Simulation summary

hexagonal GaN<sub>2</sub>Si (P6<sub>3</sub>/mmc, #194) by PET-OMat-S (machine-learned potential) -> enthalpy of formation 0.10 eV atom⁻¹
rhombohedral N<sub>4</sub>Ta<sub>3</sub>Zr (R-3m, #166), under 2 GPa by PBE -> calculated bandgap 0.00 eV
tetragonal CaF<sub>2</sub> (P4<sub>2</sub>/mnm, #136) by PBE+D4 -> atomic volume 16.5 Å³ per atom; vs experiment: CaF2 (Fm-3m): volume 13.58 Å³/atom (diffraction)
monoclinic Al<sub>2</sub>AsGa<sub>4</sub>P<sub>5</sub> (Cm, #8), +1% biaxial strain parallel to (001) by r²SCAN -> calculated lowest direct band-gap energy E<sub>dir</sub> 1.724 eV
ReSSe (P-6m2) by MACE-MPA-0 (machine-learned potential) (remark: doubtful: it includes the strain energy of another functional's geometry) -> enthalpy of formation -0.18 eV atom⁻¹
c-Si by LDA -> atomic volume 19.8 Å³ per atom; vs experiment: volume 20.02 Å³/atom (diffraction)
monoclinic Hf<sub>3</sub>N<sub>4</sub>Zr (C2/m, #12), -1% biaxial strain parallel to (010) by PBE -> maximum first-shell bond length around nitrogen 2.308 Å, strain perpendicular to the (010) plane 0.737 %
orthorhombic Al<sub>4</sub>TaTi (Amm2, #38) by LDA -> enthalpy of formation -0.36 eV atom⁻¹
nitratine (NNaO<sub>3</sub>) (R-3c, #167) by HSE06@PBE -> calculated lowest direct band-gap energy E<sub>dir</sub> 5.516 eV
tetragonal CO<sub>4</sub>Si (I4<sub>1</sub>md, #109), +2.4% axial strain in the [110] direction by r²SCAN -> hole eff. mass (directional harmonic avg.) 2.270 m₀, elastic strain energy 1.673 meV/atom, uniaxial tensile stress (negative in compression) 2.638 GPa
Cd4Se2STe (Pmm2), -3% uniaxial strain along [100] by Stillinger-Weber (force field) -> elastic strain energy 5.946 meV/atom, uniaxial tensile stress (negative in compression) -2.263 GPa
monoclinic Cd<sub>3</sub>MgO<sub>8</sub>Zn<sub>4</sub> (Pm, #6), uniaxial ε_[001] = +2.25%, ε<sub>⊥</sub> = 0 by MACE-MPA-0 (machine-learned potential) -> elastic strain energy 3.851 meV/atom, uniaxial tensile stress (negative in compression) 3.906 GPa
rhombohedral GePb<sub>2</sub>Si (R3m, #160) by MACE-MPA-0 (machine-learned potential) -> elastic stiffness coefficient c<sub>44</sub> 1.94 GPa, Poisson's ratio (Hill) 0.421
trigonal AlGaN<sub>3</sub>Y (P3m1, #156) by PBEsol -> enthalpy of formation -0.99 eV atom⁻¹
Sr3Fe8B6 (Fmmm) by PBE -> lattice parameter along the a axis 5.247 Å, lattice constant b 9.754 Å, c 16.46 Å
rhombohedral AuCrO<sub>2</sub> (R-3m, #166) by r²SCAN (remark: not the ground state) -> atomic volume 12.1 Å³ per atom